Simulation summary

ScMgCuP2 [P3m1] / HSE / calculated E_gap 0.25 eV
Ac3LaNi2Pd2 [No. 25] / GGA-PBEsol / calculated E_gap 0.00 eV
AgPb2Br5 [C2/c] / HSE06+D3 / calculated E_gap 3.03 eV
MoSbTc [No. 216] / HSE / calculated E_gap 0.00 eV
NaPZn [No. 62] / HSE06+D3 / calculated E_gap 2.00 eV
AsBO3 [No. 9], start: r²SCAN / GW (G0W0 from r2SCAN) / calculated E_gap 7.47 eV
monoclinic BiLaOS2 / HSE / calculated E_gap 1.25 eV [experimental value: BiLaOS2 (tetragonal layered, CeOBiS2 type, P4/nmm): band gap 1.0 eV (powder, diffuse reflectance)]
As2AuI8Li [No. 5] / HSE / calculated E_gap 2.17 eV
BrTeY [No. 59] / HSE / calculated E_gap 2.02 eV
Au2CaO4 [No. 88] / HSE / calculated E_gap 3.35 eV
NbP2Sc [No. 194] / r²SCAN / calculated E_gap 0.00 eV
lead oxymolybdate (Pb2MoO5) [No. 12] / HSE / calculated E_gap 3.71 eV [experimental value: band gap 4.25 eV (single crystal, optical absorption edge)]
AsBaNa [No. 189] / HSE / calculated E_gap 1.39 eV
Cl6CuHoSn [No. 146] / HSE (remark: 4f levels left out) / calculated E_gap 3.99 eV
BCCa2F3 [No. 125] / r2SCAN+rVV10 / calculated E_gap 1.06 eV
scheelite-type lutetium orthoarsenate / HSE / calculated E_gap 5.93 eV